When CsCl-type RuGa is calculated with revPBE+D3, the spin contribution to the Ru magnetic moment is 0.00 μB.
We ran rev-vdW-DF2 on Ba$_4$Ru$_3$O$_{10}$ (#64) and found that its spin contribution to the Ru magnetic moment is 0.72 μB. Experiment gives it an ordered moment of 1 μB (for Ru, roughly, the largest, on the Ru at the trimers' ends).
When 9R-barium ruthenate (#166) is calculated with LDA, the spin contribution to the Ru magnetic moment is 0.00 μB.
We ran rev-vdW-DF2 on RuO$_2$ (ruthenium dioxide) (#136) and found that its spin contribution to the Ru magnetic moment is 0.00 μB.
We ran B3LYP on layered perovskite distrontium ruthenate (#139) and found that its spin contribution to the Ru magnetic moment is 1.01 μB.